Calculated properties

Task: estimate the N12 result for B1 PbTe (+2.25% uniaxial strain along [110], other dimensions held) (remark: doubtful).
Answer: mean electronic dielectric constant ε∞ 26.70 and polarization-averaged long-wavelength refractive index 5.167
As measured, unstrained PbTe (Fm-3m) has an electronic permittivity of 33 (approximate value) and a refractive index of 5.66 (at 10000 nm, 300 K).

Task: estimate the DD-RSH-CAM result for BiInO3 (R3c).
Answer: calculated electronic band gap 4.82 eV

Q: What does HISS give for ordered In0.5Ga0.5P (P-4m2) (2 + 2 superlattice)?
A: The calculated electronic band gap is 2.24 eV.
Experiment gives In0.5Ga0.5P (phase not stated) a band gap of 1.83 eV (p-type).

Q: What does PBEsol+D3(BJ) give for CaMg2P2 (P-3m1)?
A: The cell volume per atom is 20.6 Å^3/atom.

Task: estimate the r²SCAN result for Li2InGaO4 (I-4) (at 12 GPa) (remark: without LO-TO splitting).
Answer: highest optical phonon frequency at Γ 705 cm⁻¹

Task: estimate the SOGGA11 result for V3C2N (C2/m).
Answer: cell volume per atom 9.1 Å^3/atom

Q: What does PBEsol+DMFT give for YScNi4Ga2 (P-6m2)?
A: The largest screened d-shell local moment in the paramagnetic phase is 0.047 μB, the largest unscreened (instantaneous) d-shell local moment is 0.990 μB and the quasiparticle mass enhancement 1/Z is 1.153.

Q: What does GGA-PBEsol give for K4H4TeS3 (P1) (remark: without LO-TO splitting)?
A: The highest optical phonon frequency at Γ is 3953 cm⁻¹.

Task: estimate the GGA-PBEsol result for KLiZnS2 (I-4m2).
Answer: cell volume per atom 19.8 Å^3/atom

Task: estimate the PET-OMat-S+D3(BJ) (machine-learned potential) result for MgZn5Se4Te2 (P31m).
Answer: min. optical phonon freq. at Γ (imag. as negative) 42.76 cm⁻¹, average lattice thermal conductivity at 300 K 8.204 W/m-K, κL perpendicular to c at 300 K 8.345 W/m-K, lattice thermal conductivity κL along c at 300 K 7.921 W/m-K and mean κ_lat of the monoisotopic crystal at T = 300 K 8.463 W/m-K

Task: estimate the HISS result for MgCu2SiSe4 (I-42m).
Answer: calculated electronic band gap 2.62 eV

Q: What does r²SCAN give for Ga3BP4 (R3m) (+2% uniaxial strain along [0001], other dimensions held)?
A: The min. optical phonon freq. at Γ (imag. as negative) is 74.68 cm⁻¹.

Task: estimate the GGA-PBEsol result for In5GaP2Sb4 (Cm).
Answer: bulk modulus B0 50 GPa

Task: estimate the GGA-PBEsol result for YAg4Ga (F-43m).
Answer: Voigt–Reuss–Hill shear modulus 37.64 GPa, polycrystalline Young's modulus (Hill) 100.2 GPa, elastic modulus C11 133.7 GPa, elastic modulus C12 80.82 GPa, elastic modulus C44 47.71 GPa and νH 0.330

Task: estimate the GGA-PBEsol result for Sc2Cu3RhSi4 (C222).
Answer: longitudinal sound speed in the polycrystalline material 6.276 km s⁻¹, vt (polycrystal) 3.263 km s⁻¹ and Debye temperature derived from elastic moduli 445.5 K

Q: What does HISS give for GaAl3P3Sb (Cm) (-3% uniaxial strain along [010])?
A: The calculated electronic band gap is 1.10 eV.

Task: estimate the HSE result for Cu2ZnIn2Se4S (Cm).
Answer: calculated electronic band gap 1.02 eV

Task: estimate the r²SCAN result for FePd (I4_1/amd) (+0.5% biaxial strain in the (001) plane).
Answer: min. optical phonon freq. at Γ (imag. as negative) -228.7 cm⁻¹

Q: What does PET-OMAD-S (machine-learned potential) give for MoRh2Al (P4/mmm) (remark: without LO-TO splitting)?
A: The highest optical phonon frequency at Γ is 341 cm⁻¹.

Q: What does HSE give for NaAlNH (P6_3mc)?
A: The cell volume per atom is 11.3 Å^3/atom.

Task: estimate the SevenNet-l3i5 (machine-learned potential) result for LuInNb2O8 (Cm).
Answer: enthalpy of formation -2.61 eV atom⁻¹

Q: What does GGA-PBEsol give for Hg3Zn4Se7 (I-4m2)?
A: The elastic modulus C44 is 29.61 GPa, the νH is 0.341, the longitudinal sound speed in the polycrystalline material is 3.584 km s⁻¹, the vt (polycrystal) is 1.762 km s⁻¹ and the Debye temperature derived from elastic moduli is 201.6 K.

Q: What does PBEsol+D3(BJ) give for LiN3 (R-3m)?
A: The cell volume per atom is 10.5 Å^3/atom.

Task: estimate the r²SCAN result for Ga2SeTe2 (Cc).
Answer: cell volume per atom 30.3 Å^3/atom

Q: What does r²SCAN give for BaPt4Mg (F-43m)?
A: The enthalpy of formation is -0.64 eV atom⁻¹.

Q: What does r2SCAN+D3(BJ)+SOC give for TiWS2Se2 (P-3m1) (at 6 GPa)?
A: The density of states N(E) averaged over approximately EF ± 0.2 eV is 0.311 states/eV per atom.

Q: What does r²SCAN give for Ru5Pt (P-6m2)?
A: The length of lattice vector a is 2.715 Å, the length of lattice vector c is 12.98 Å, the density is 14.04 g/cm3 and the mean NN distance is 2.623 Å.

Task: estimate the PBEsol+DMFT result for MgTi2Pt2 (Immm) (on the lattice of MgSc2Pt2).
Answer: largest screened d-shell local moment in the paramagnetic phase 0.522 μB, largest unscreened (instantaneous) d-shell local moment 1.702 μB and quasiparticle mass enhancement 1/Z 1.476

Task: estimate the PBE0 result for CaZnGa4O8 (F-43m) (remark: doubtful: it includes the strain energy of another functional's geometry).
Answer: ΔE_mix vs. Fd-3m ZnGa2O4 and Fd-3m CaGa2O4 15.58 meV atom⁻¹

Q: What does r2SCAN+SOC give for SrTi2N3 (Immm)?
A: The enthalpy of formation is -1.68 eV atom⁻¹.

Q: What does r²SCAN give for δ-Pd2Al3 (at 1.5 GPa)?
A: The cell volume per atom is 15.7 Å^3/atom.

Q: What does r2SCAN+SOC give for FeV (Pm-3m) (-1% biaxial strain in the (001) plane) (remark: doubtful)?
A: The net magnetic moment μ is 0.39 Bohr magnetons per atom.
Measurements on unstrained FeV (Pm-3m) find a saturation moment per atom of 0.41 μB (saturation magnetisation).